DFT results

When monoclinic AgPdF₄ (#14) is calculated with r2SCAN, the magnetic moment is 0.00 μB/atom.
When FeF2·2H2O (C2/m) is calculated with r²SCAN+rVV10, the magnetic moment is 0.00 μB/atom.
When orthorhombic MnF₄ (#64) is calculated with r²SCAN+rVV10, the magnetic moment is 0.00 μB/atom.
We ran r2SCAN on orthorhombic Sc₆Ir₂Al (#71) and found that its magnetic moment is 0.00 μB/atom.
We ran r2SCAN on HgAl2Te4 (C2/m) and found that its magnetic moment is 0.00 μB/atom.
When orthorhombic GdCoSi₂ (#63) is calculated with PBE, the magnetic moment is 0.00 μB/atom.
When bcc P is calculated with r²SCAN+rVV10, the magnetic moment is 0.00 μB/atom.
When trigonal SbTe (#164) is calculated with r²SCAN+D4, the magnetic moment is 0.00 μB/atom.
When Cs2Li5Zn2Cl11 (C2) is calculated with r2SCAN, the magnetic moment is 0.00 μB/atom.
We ran PBE on tetragonal LaEuMg (#107) and found that its magnetic moment is 0.00 μB/atom.
We ran r²SCAN+rVV10 on rhombohedral CsNi₂Se₃ (#166) and found that its magnetic moment is 0.00 μB/atom.
When orthorhombic TbNiAl₂ (#63) is calculated with r2SCAN (remark: 4f moments left out), the magnetic moment is 0.00 μB/atom. Measurements on it find a saturation moment per atom of 1.755 μB (polycrystal, 2 K, isothermal magnetization).
When rhombohedral Ce₂Al₉C₈ (#160) is calculated with r2SCAN, the magnetic moment is 0.06 μB/atom.
When triclinic Ba₂Ga₆Se₁₁ (#1) is calculated with r²SCAN+rVV10, the magnetic moment is 0.00 μB/atom.
We ran r2SCAN on triclinic RhGe₃BAs₄ (#1) and found that its magnetic moment is 0.00 μB/atom.
We ran r²SCAN+rVV10 on monoclinic Tl₂SiO₃ (#12) and found that its magnetic moment is 0.00 μB/atom.
We ran r²SCAN+rVV10 on tetragonal TlBi₃O₄Cl₂ (#123) and found that its magnetic moment is 0.00 μB/atom.
We ran PBE on tetragonal MgZrGe (#139) and found that its magnetic moment is 0.00 μB/atom.
We ran r2SCAN on monoclinic Mn₈FeGe (#4) and found that its magnetic moment is 0.88 μB/atom.
When orthorhombic MgSn₂F₆ (#58) is calculated with r2SCAN, the magnetic moment is 0.00 μB/atom.
We ran r2SCAN on BaMnSbAs (Cmcm) and found that its magnetic moment is 0.00 μB/atom.
When cubic VFeCoGe (#216) is calculated with r2SCAN, the magnetic moment is 0.50 μB/atom. Experimentally, VFeCoGe (alloy, Im-3m) has a saturation moment per atom of 0.4481 μB (100 K, magnetization isotherm to 3 T).
We ran r2SCAN on monoclinic AgCrF₅ (#15) and found that its magnetic moment is 0.29 μB/atom.
When V2Pt (I4/mmm) is calculated with PBE, the magnetic moment is 0.00 μB/atom.